DFT results

With HSEsol, we obtain for orthorhombic Lu2YN3 in Immm a calculated largest eigenvalue gap in the neighborhood of the Fermi level of 0.894 eV and a calculated E_LUMO − E_HOMO of 0.894 eV.
With DFT (r2SCAN), we obtain for the (010) surface plane of monoclinic ordered In0.5Sc0.25Al0.25N in Cm (slab thickness = 6.9 Å) a calculated bandgap of 1.56 eV.
With GFN1-xTB (tight binding), we obtain for V_{Se}^{0} (site 3 of 7) in trigonal ordered Ti0.25Zr0.75S0.25Se1.75 in P3m1 (calculated in a cell of 36 atoms) (remark: doubtful: it relaxed to a cell whose proportions differ from the given one's by over 8%) a density of states within about 0.4 eV of the Fermi energy of 0.796 states/eV per atom.
Calculations on the (11-20) surface of W2Ag in P-3m1 (6.9 Å film) with EAM (force field) yield an E_surf of 1.75 J/m².
Calculations on bcc gold with EAM (force field) yield a volume of 16.7 Å3/atom. Experimentally, Au (Fm-3m) has a volume of 16.88 Å³/atom (293 K, diffraction).
Calculations on monoclinic AuCu2Sn3 in Cm with PET-OMat-S (machine-learned potential) yield a Hill shear modulus of 25.83 GPa, a Young's modulus (Voigt–Reuss–Hill average) of 69.22 GPa and a ν_VRH of 0.340.
Calculations on rhombohedral ordered Ba0.5Sr0.5TiO3 in R3m with MACE-MPA-0 (machine-learned potential) yield a maximum zone-centre phonon frequency ω_max of the modelled cell of 789.6 1/cm.
With DFT (r2SCAN), we obtain for monoclinic WMoN in P2/m a calculated bandgap of 0.00 eV.